Calculated properties

CuInO2 (space group P4mm), at 8 GPa by PBE+D4 -> volume per atom 11.3 Å³ per atom; vs experiment: CuInO2 (R-3m) at ambient pressure: volume = 13.60 Å³/atom (diffraction)
monoclinic WMo₂ReS₈ (space group Cm), -4.5% axial strain in the [010] direction by r2SCAN+D3(BJ) -> volume per atom 17.4 Å³ per atom
rutile-type iridium dioxide by MACE-MPA-0 (machine-learned potential) -> volume per atom 11.1 Å³ per atom; vs experiment: volume = 10.68 Å³/atom (diffraction)
tetragonal GeBi₂Te₄ (space group I-4m2) by SevenNet-0 (machine-learned potential) -> volume per atom 34.5 Å³ per atom; vs experiment: GeBi2Te4 (R-3m): volume = 29.61 Å³/atom (diffraction)
LiBO2 (space group I-42d), -0.5% uniaxial strain along [001] by PET-OMAD-S (machine-learned potential) -> volume per atom 7.1 Å³ per atom; vs experiment: unstrained LiBO2 (P21/c): volume = 9.26 Å³/atom (diffraction)
trigonal MgZn₂O₃ (space group P-3m1), biaxially strained by +1.5% in the (0001) plane by DFT (PBEsol) -> volume per atom 9.8 Å³ per atom
cubic Li₂AuGa (space group F-43m) by DFT (PBEsol) -> volume per atom 14.7 Å³ per atom; vs experiment: volume = 14.81 Å³/atom (diffraction)
W2S3Te (space group Pmc21), -1.2% uniaxial strain along [100] by PET-OMat-S+D3(BJ) (machine-learned potential) -> volume per atom 19.3 Å³ per atom
tetragonal Ba₂ZrTiO₆ (space group P4/mmm), under 12 GPa by CHGNet 0.3.0+D3(BJ) (machine-learned potential) -> volume per atom 13.2 Å³ per atom
monoclinic MgSn₂O₃ (space group P2₁/m) by SevenNet-l3i5 (machine-learned potential) -> volume per atom 19.5 Å³ per atom
NbW2TiSe8 (space group Pmm2) by rev-vdW-DF2 -> volume per atom 21.2 Å³ per atom
fluorite titania by revPBE -> volume per atom 9.5 Å³ per atom; vs experiment: TiO2 (P42/mnm): volume = 10.38 Å³/atom (diffraction)
orthorhombic MoAl₄ (space group Immm), under 2 GPa by PET-OMat-S (machine-learned potential) -> volume per atom 17.6 Å³ per atom
GaP (space group P63mc), at 10 GPa by r2SCAN+D4 -> volume per atom 18.3 Å³ per atom; vs experiment: GaP (F-43m) at ambient pressure: volume = 20.24 Å³/atom (diffraction)
rhombohedral SrCu₄As₂ (space group R-3m), biaxially strained by -2% in the (0001) plane by DFT (PBEsol) -> volume per atom 16.1 Å³ per atom; vs experiment: unstrained SrCu4As2 (R-3m): volume = 17.08 Å³/atom (diffraction)
monoclinic ordered GaAs₀.₇₅Sb₀.₂₅ (space group Cm), biaxially strained by +0.5% in the (001) plane by PET-OMat-S (machine-learned potential) -> volume per atom 25.5 Å³ per atom
rhombohedral RbLuS₂ (space group R-3m) by revPBE+D3(BJ) -> volume per atom 25.5 Å³ per atom; vs experiment: volume = 26.25 Å³/atom (293 K, diffraction)
MnCo2 (space group P-3m1), at 7.5 GPa by MEAM (force field) -> volume per atom 10.9 Å³ per atom
CsMnOF3 (space group Pbam) by PBE+U -> volume per atom 17.6 Å³ per atom
In2GaP3 (space group I-4m2) by PBEsol+D3 -> volume per atom 23.2 Å³ per atom
tetragonal La₂BiAlO₆ (space group P4/mmm) by MACE-MPA-0 (machine-learned potential) -> volume per atom 14.2 Å³ per atom
B20 manganese monosilicide, biaxially strained by +0.5% in the (001) plane by MACE-MPA-0 (machine-learned potential) -> volume per atom 11.9 Å³ per atom; vs experiment: unstrained MnSi (P213): volume = 11.84 Å³/atom (diffraction)
triclinic SnGeSeS₃ (space group P1) by DFT (PBE) -> volume per atom 28.8 Å³ per atom
tetragonal LaFe₂Pb₂ (space group I4/mmm) by DFT (PBEsol) -> volume per atom 22.4 Å³ per atom
monoclinic TiNbMo₂ (space group P2/m) by DFT (PBEsol) -> volume per atom 15.8 Å³ per atom
WC-type molybdenum phosphide, biaxially strained by -2.4% in the (0001) plane by optB88-vdW -> volume per atom 14.3 Å³ per atom; vs experiment: unstrained MoP (P-6m2): volume = 14.35 Å³/atom (diffraction)
trigonal MgFeTe₂ (space group P3m1) by PET-OMat-S (machine-learned potential) -> volume per atom 31.7 Å³ per atom
rhombohedral IrCo₃Si₄ (space group R3) by PET-OMat-S (machine-learned potential) -> volume per atom 11.6 Å³ per atom
tetragonal WSnO₄ (space group P4/mmm), biaxially strained by -2.4% in the (110) plane by PET-OMAD-S (machine-learned potential) -> volume per atom 10.1 Å³ per atom; vs experiment: unstrained WSnO4 (Pnna): volume = 13.65 Å³/atom (diffraction)
VO2 (space group I41/amd) by DFT (PBE) -> volume per atom 11.0 Å³ per atom; vs experiment: VO2 (P21/c): volume = 9.84 Å³/atom (diffraction)
trigonal NbSi₂C₃ (space group P3m1), biaxially strained by -3.6% in the (11-20) plane by DFT (PBE) -> volume per atom 11.2 Å³ per atom
trigonal ordered In₀.₁₂₅Ga₀.₈₇₅N (space group P3m1) by GFN1-xTB (tight binding) -> volume per atom 13.4 Å³ per atom